Calculated properties

Task: estimate the DFT-r2SCAN result for SrBiO2Cl [I41/amd].
Answer: net magnetic moment 0.0 μB/atom

Task: estimate the r2SCAN+rVV10 result for orthorhombic SrSbAs [Cmcm].
Answer: net magnetic moment 0.0 μB/atom

Q: What does a fit to the RPA's screening (on r2SCAN's bands) give for monoclinic Ba4MgHgP4 [Cm]?
A: The inverse range of the screening is 1.18 Å⁻¹.

Q: What does DFT-HSE06 give for tetragonal GeS2 (germanium disulfide) [P42/nmc]?
A: The calculated band gap is 2.3 eV.
Experiment gives GeS2 (amorphous) an optical gap of 3.07 eV (298 K, Tauc gap).

Q: What does DFT-r2SCAN give for monoclinic LiBF4 (lithium tetrafluoroborate) [Cc]?
A: The volume is 15 Å³/atom.
Experimentally, LiBF4 (P3121) has a volume of 12.67 Å³/atom (200 K, diffraction).

Task: estimate the DFT-r2SCAN result for K3CrAs2 [Ibam].
Answer: largest atomic moment 3.17 μB, magnetisation 0.18 T, size of the spin polarisation at Fermi level 100 % and lead of parallel spins over the best other order 5 meV per magnetic atom

Task: estimate the r2SCAN+rVV10 result for monoclinic WTeSe [Pm].
Answer: volume 24 Å³/atom

Task: estimate the DFT-PBE result for hexagonal La2O3 [P-3m1].
Answer: formation energy -3.4 eV/atom
When it is measured, the formation enthalpy is -1793.7 kJ/mol (A-type, 298 K).

Q: What does DFT-r2SCAN give for tetragonal Mn3Al [I4/mmm]?
A: The formation energy is -0.2 eV/atom.

Q: What does DFT-r2SCAN give for monoclinic TiCl3 (titanium trichloride) [C2/c] (bands: r2scan)?
A: The width W of the frontier d bands is 1.07 eV, the strongest hopping in the frontier d bands is 0.160 eV and the spread of the frontier d orbitals' levels is 0.15 eV.

Task: estimate the DFT-r2SCAN result for monoclinic TlCuFe2O4 [C2/m].
Answer: volume 16 Å³/atom

Q: What does r2SCAN+U give for orthorhombic Pb2TiTcO6 [Amm2]?
A: The calculated least direct gap is 1.43 eV.

Task: estimate the r2SCAN+U+rVV10 result for orthorhombic CoMnGaO4 [Imma].
Answer: calculated least direct gap 1.07 eV

Q: What does DFT-r2SCAN give for hexagonal LaCl3 [P63/m]?
A: The shear modulus is 18 GPa and the Young's modulus is 46 GPa.

Task: estimate the r2SCAN+U result for monoclinic Rb3CoO3(O2) [P21/m].
Answer: volume 18 Å³/atom

Q: What does r2SCAN+D4 give for monoclinic S7O (heptasulfur monoxide) [P21]?
A: The volume is 23 Å³/atom.

Q: What does r2SCAN+rVV10 give for MnGa2Se4 [I-4]?
A: The calculated least direct gap is 2.11 eV.
In the lab, it shows a band gap of 2.67 eV (defective chalcopyrite, single crystal, 0 K, temperature-dependent optical absorption).

Task: estimate the r2SCAN+rVV10 result for trigonal NaTe3 [P-3c1] (remark: the crystal is unstable).
Answer: energy given off on taking up O2 4.18 eV per molecule

Q: What does DFT-r2SCAN give for hexagonal CuMo3S3 [P63/mmc]?
A: The calculated band gap is 0.0 eV.

Q: What does r2SCAN+rVV10 give for orthorhombic Cd3AsAt3 [Amm2]?
A: The formation energy is -0.3 eV/atom.

Q: What does r2SCAN+rVV10 give for rhombohedral K3AuSe2 [R-3c]?
A: The volume is 34 Å³/atom.
In the lab, it shows a volume of 34.49 Å³/atom (diffraction).

Task: estimate the DFT-r2SCAN result for triclinic Li7Cr2Mn4P6 [P1].
Answer: net magnetic moment 0.0 μB/atom

Q: What does DFT-HSE06 give for monoclinic Na2SnTeO6 [P21/c]?
A: The calculated least direct gap is 3.00 eV.

Task: estimate the DFT-HSE06 result for orthorhombic Na2CdSe2 [Ibam].
Answer: net magnetic moment 0.0 μB/atom